When Mg<sub>5</sub>AgAuZn<sub>5</sub> (Pm) (-1% equibiaxial strain in (010)) is calculated with LAK (remark: doubtful: the average over energy may be far from the value at the Fermi level itself, and can even change the other way), the average DOS within approximately ±0.4 eV of the Fermi level is 0.294 states/eV per atom.
When ZrMoTe<sub>4</sub> (P-6m2) (+1.5% equibiaxial strain in (0001)) is calculated with rev-vdW-DF2, the volume per atom is 28.4 Å³/atom.
When MgZn<sub>3</sub>S<sub>2</sub>Se<sub>2</sub> (P3m1) (+2% [1-100] uniaxial strain) is calculated with GGA-PBEsol, the average transverse strain is -0.603 %.
When HfNb7N8 (P2/m) is calculated with LDA, the volume per atom is 10.5 Å³/atom.
When TaCo (Pm-3m) is calculated with GGA-PBEsol (remark: not the ground state), the magnetic moment per atom is 0.84 μ_B/atom.
We ran PBE0 on ordered Mg<sub>0.5</sub>Zn<sub>0.5</sub>O (R3m) (-1.2% equibiaxial strain in (0001)) and found that its calculated direct band gap is 4.111 eV. In the lab, Mg0.5Zn0.5O (alloy, P63mc) shows a band gap of 4.5 eV (film).
When ordered Ge<sub>0.5</sub>Si<sub>0.5</sub>O<sub>2</sub> (Cmmm) is calculated with GGA-PBEsol, the crystal density is 5.286 g/cm^3, the average nearest-neighbor distance is 1.809 angstrom, the lattice parameter along the a axis is 6.063 angstrom, the cell parameter along the b axis is 6.130 angstrom, the unit-cell edge length c is 2.785 angstrom and the average distance from the Ge site to its 6 nearest neighbors is 1.881 angstrom.
We ran revPBE on IrPtSi2 (P21/m) and found that its average DOS within approximately ±0.2 eV of the Fermi level is 0.138 states/eV per atom.
When NaCl-type BaSe is calculated with HSE06@PBE, the calculated direct band gap is 3.044 eV. In experiments on it, the smallest direct gap is 3.66 eV (NaCl type, single crystal, 2 K, direct gap at X point).
We ran GGA-PBEsol on ordered Al<sub>1.5</sub>Ga<sub>0.5</sub>O<sub>3</sub> (R-3) (remark: doubtful: it includes the strain energy of another functional's geometry) and found that its E<sub>f</sub> is -2.77 eV/atom.
We ran RPBE on Pb<sub>5</sub>C<sub>3</sub>Ge<sub>2</sub> (P3m1) and found that its calculated energy gap is 0.00 eV.
When TiTaAl2 (P3m1) (-1.2% biaxial strain in the (0001) plane) is calculated with EAM (force field) (remark: doubtful: it relaxed to a cell whose proportions differ from the given one's by over 8%), the volume per atom is 17.2 Å³/atom.
When CoAl<sub>2</sub> (I4/mmm) is calculated with PET-OMat-S (machine-learned potential), the E<sub>f</sub> is -0.41 eV/atom.
When Cu<sub>2</sub>MnTiS<sub>4</sub> (I-42m) is calculated with GGA-PBEsol (remark: not the ground state), the magnetic moment per atom is 0.62 μ_B/atom.
When B4Ge (R-3m) is calculated with LDA, the average DOS within approximately ±0.4 eV of the Fermi level is 0.043 states/eV per atom.
When Fe<sub>2</sub>CoPd<sub>5</sub> (P4/mmm) (+1.5% equibiaxial strain in (100)) is calculated with PET-OMat-S (machine-learned potential), the E<sub>strained</sub> − E<sub>unstrained</sub> is 5.744 meV per atom and the ⟨σ<sub>∥</sub>⟩ (tension positive) is 4.248 GPa.
When WHfS<sub>2</sub>Se<sub>2</sub> (Pm) is calculated with r²SCAN (remark: doubtful: it includes the strain energy of another functional's geometry), the E<sub>f</sub> is -0.99 eV/atom.
We ran MACE-MPA-0 (machine-learned potential) on MoFeB (P-62m) and found that its volume per atom is 10.2 Å³/atom.
We ran PBE+D3(BJ) on ordered In<sub>0.75</sub>Ga<sub>0.25</sub>Se (P3m1) (+2% [11-20] uniaxial strain) (remark: doubtful: the gap is so narrow that the bands may be inverted) and found that its electron effective mass is 0.06 m0.
When Ga<sub>5</sub>Al<sub>3</sub>As<sub>4</sub>Sb<sub>4</sub> (Cm) (+2% [100] uniaxial strain) is calculated with SevenNet-l3i5 (machine-learned potential), the E<sub>strained</sub> − E<sub>unstrained</sub> is 2.237 meV per atom and the σ (uniaxial, tension positive) is 1.342 GPa.
When Ga4Se3S (P3m1) is calculated with PET-OMat-S+D3(BJ) (machine-learned potential), the volume per atom is 23.7 Å³/atom.
When ordered Ta<sub>0.5</sub>Nb<sub>0.5</sub>Co<sub>3</sub> (P4/mmm) (ε = +4.5% along [001], all other strain components zero) is calculated with GGA-PBEsol, the average DOS within approximately ±0.2 eV of the Fermi level is 1.131 states/eV per atom and the σ (uniaxial, tension positive) is 16.22 GPa.
When In<sub>5</sub>AlN<sub>6</sub> (R3) is calculated with SevenNet-l3i5 (machine-learned potential), the E<sub>f</sub> is -0.17 eV/atom.
When ScIn2AlN4 (Cm) is calculated with r²SCAN, the calculated direct band gap is 1.635 eV.